DFT results

| Formula | Symmetry | System | Functional | Remark | Volume [Å³ per atom] | experiment |
|---|---|---|---|---|---|---|
| NaLiSn4O6 | P-3m1 | - | SevenNet-0 (machine-learned potential) | - | 15.3 | - |
| trigonal HgZnTe₂ | P3m1 | - | LDA | - | 30.8 | - |
| MgCdZn2S4 | P3m1 | - | GGA-PBEsol | - | 21.3 | - |
| monoclinic CoAl (cobalt monoaluminide) | Cm | - | rev-vdW-DF2 | - | 11.9 | - |
| rhombohedral InAlP₂ | R3m | -2% biaxial strain in the (0001) plane | PET-OMat-S (machine-learned potential) | - | 22.8 | - |
| calcite-type iron(III) borate | R3̄c | - | PBE+U | - | 9.3 | volume = 8.95 Å³/atom (diffraction) |
| Au3Cu4 | Imm2 | -2% biaxial strain in the (001) plane | PET-OMAD-S (machine-learned potential) | - | 13.7 | - |
| rutile SnO2 | P42/mnm | - | r²SCAN | - | 12.0 | volume = 11.92 Å³/atom (diffraction) |
| triclinic Ag₂InAlO₄ | P1̄ | P-1 order | GGA-PBE | - | 13.2 | - |
| ReO3-type aluminium trifluoride | - | -0.75% biaxial strain in the (111) plane | GGA-PBEsol | - | 11.6 | unstrained AlF3 (R-3c): volume = 10.92 Å³/atom (diffraction) |
| monoclinic TaMo₃S₆Se₂ | Pm | -1% biaxial strain in the (001) plane | PBE+D3(BJ) | - | 17.9 | - |
| cubic HfNiSi | F4̄3m | at 8 GPa | r²SCAN | - | 15.1 | - |
| trigonal Ni₄Ag₅Sn₃ | P3m1 | at 4.5 GPa | GGA-PBEsol | - | 15.1 | - |
| cubic MnS₂ (manganese disulphide) | Pa3̄ | spins ferromagnetic | r²SCAN | - | 14.0 | - |
| monoclinic ZrTi₂O₆ | C2 | +0.75% biaxial strain in the (100) plane | rigid-ion Morse (force field) | doubtful | 21.9 | - |
| tetragonal Hf₂Hg | I4/mmm | - | AM05 | - | 20.6 | - |